1. alarsite (AlAsO₄), +0.8% uniaxial strain along [0001]: PBE calculated band gap 3.8 eV
2. NaAuTe (P6₃/mmc), +0.5% uniaxial strain along [0001]: MACE-MPA-0 (machine-learned potential) (remark: without LO-TO splitting) ω_max(Γ) 142 cm-1
3. Fe2Co3Ni3 (Pmmm), +1.2% uniaxial strain along [100]: PBE net magnetic moment μ 1.5 Bohr magnetons per atom
4. monoclinic LaTaO4 (P21/c), +1% uniaxial strain along [010], other dimensions held: LDA orientationally averaged effective hole mass (harmonic average) 1.820 m_0, energy relative to the unstrained structure 0.995 meV/atom, longitudinal stress in uniaxial tension (+) or compression (−) 2.846 GPa
5. NaSb (P4/mmm): PBE crystal density 4.552 g/cc, mean nearest-neighbor separation 3.297 Å, lattice parameter along the a axis 3.297 Å, lattice parameter c 4.858 Å, mean distance between the antimony site and the 12 closest atoms 3.343 Å; vs expt.: NaSb (P21/c): density 4.03 g/cm³ (X-ray)
6. ordered Mg₀.₇₅Cd₀.₂₅F₂ (Pmmm), on the lattice of Mg3ZnF8: PBEsol lowest zone-centre optic mode frequency (negative when imaginary) -109.5 cm-1
7. Fe2Ni3Ga3Ge2 (Cmcm): PBE mean atomic volume 13 Å³ per atom
8. MoSeTe (P6₃mc): BLYP calculated band gap 0.7 eV
9. Rb₂ScAgCl₆ (P4/mmm): PBE calculated minimum direct band gap 2.130 eV
10. Zn₂HfSnO₆ (P2₁/c), +3% biaxial strain in the (010) plane, other dimensions held: PBEsol mean nearest-neighbor separation 2.050 Å, shortest center-to-vertex distance in the Sn coordination polyhedron 2.061 Å, maximum distance from Sn to its first-shell neighbors 2.183 Å
11. ordered CdSi₀.₇₅Ge₀.₂₅N₂ (P1), on the lattice of Zn4Si3GeN8: LAK conduction-band effective mass 0.36 m_0
12. VTaNbC₃ (P-3m1), P-3m1 order with 33% unlike pairs: rSCAN density of states N(E) averaged over approximately EF ± 0.4 eV 0.396 states/eV per atom
13. SnF₂ (P4₂/mnm): PBE crystal density 4.380 g/cc, mean nearest-neighbor separation 2.404 Å, lattice parameter along the a axis 5.552 Å, lattice parameter c 3.855 Å, shortest interatomic distance involving Sn 2.404 Å; vs expt.: SnF2 (C2/c): density 4.85 g/cm³ (293 K)
14. ordered KSnP₀.₅Sb₀.₅ (P3m1): GW (G₀W₀@PBE) calculated band gap 0.4 eV
15. ScInAl₂O₆ (P-3m1): PBE static relative permittivity 14
16. TaCoNiSi₂ (I-4m2): PET-OMat-S (machine-learned potential) bulk modulus K 199 GPa
17. TaInPCl, atomically thin sheet, +1.5% biaxial strain in its plane: PBE energy relative to the unstrained structure 4.347 meV/atom, avg. in-plane σ2D (tension > 0) 1.998 N/m
18. Bi₃TeSe₂ (P-3m1), +3% biaxial strain in the (0001) plane: PBE+D3(BJ) lattice parameter along the a axis 4.422 Å, lattice parameter c 22.07 Å, crystal density 8.107 g/cc, mean nearest-neighbor separation 2.995 Å, shortest center-to-vertex distance in the Bi coordination polyhedron 2.911 Å, maximum distance from Bi to its first-shell neighbors 3.400 Å; vs expt.: unstrained Bi3TeSe2 (telluronevskite, P-3m1): a = 4.264, c = 23.25 Å
19. Pt3Ni3GeSi2 (I-4m2), +1.5% biaxial strain in the (001) plane: PBEsol lattice parameter along the a axis 3.833 Å, lattice parameter c 17.56 Å, crystal density 11.46 g/cc, mean nearest-neighbor separation 2.384 Å, shortest center-to-vertex distance in the Si coordination polyhedron 2.359 Å, maximum distance from Si to its first-shell neighbors 2.394 Å
20. FeAg3 (Pm-3m): LDA (remark: not the ground state) calculated band gap 0.0 eV
21. V₂CuAl (P3m1): SevenNet-0 (machine-learned potential) lowest zone-centre optic mode frequency (negative when imaginary) 54.27 cm-1
22. In4NP3 (R3m): PET-MAD-S 1.6 (machine-learned potential) shear modulus (VRH average) 33.48 GPa, Young's modulus (Voigt–Reuss–Hill average) 87.40 GPa, stiffness matrix element C11 124.0 GPa, stiffness matrix element C12 51.40 GPa, stiffness matrix element C13 43.05 GPa, stiffness matrix element C33 150.9 GPa
23. TaNb2W4Al (P4/mmm), +1.2% biaxial strain in the (110) plane: PET-MAD-S 1.6 (machine-learned potential) mean atomic volume 17 Å³ per atom
24. Ti2NbVS8 (Pmmm), +4.5% shear strain between [010] and [100]: PBE density of states N(E) averaged over approximately EF ± 0.4 eV 0.474 states/eV per atom, spin polarization near the Fermi level 31.02 %, maximum spin magnetic moment on a single atom 0.849 μ_B, energy relative to the unstrained structure 6.182 meV/atom, shear component of the stress tensor 2.253 GPa
25. HfWO₄ (Pc), +4.5% shear strain between [001] and [010]: PBEsol (remark: doubtful: the average over energy may be far from the value at the Fermi level itself, and can even change the other way) density of states N(E) averaged over approximately EF ± 0.4 eV 0.342 states/eV per atom
26. ordered Cd₀.₅Hg₀.₅Se (P-4m2), at 3 GPa: SevenNet-0 (machine-learned potential) mean atomic volume 29 Å³ per atom
27. 10H-SiC (P3m1), +2% uniaxial strain along [0001]: SevenNet-0 (machine-learned potential) mean atomic volume 11 Å³ per atom; vs expt.: unstrained SiC (P3m1): volume 10.34 Å³/atom (diffraction)
28. ordered TiSi₀.₅Ge₁.₅ (C222₁): revTPSS (remark: doubtful: it includes the strain energy of another functional's geometry) energy difference ΔE with respect to the C2 ordered configuration -5.341 meV/atom
29. TlSe-type TlInTe2 (I4/mcm), +1% biaxial strain in the (110) plane: LDA εzz (z normal to the (110) plane) -0.844 %
30. ordered Sn₀.₅Ge₀.₅O₂ (Cmmm), -0.75% uniaxial strain along [010]: PET-MAD-S 1.6 (machine-learned potential) energy relative to the unstrained structure 0.847 meV/atom, longitudinal stress in uniaxial tension (+) or compression (−) -3.389 GPa
31. B1 GaAs: GFN1-xTB (tight binding) Debye temperature from elastic wave velocities 228.9 K; vs expt.: GaAs (zincblende, F-43m): Debye temperature 344 K (300 K)
32. TiZn2 (P63/mmc): PBE (remark: doubtful) density of states N(E) averaged over approximately EF ± 0.4 eV 0.677 states/eV per atom, maximum spin magnetic moment on a single atom 0.890 μ_B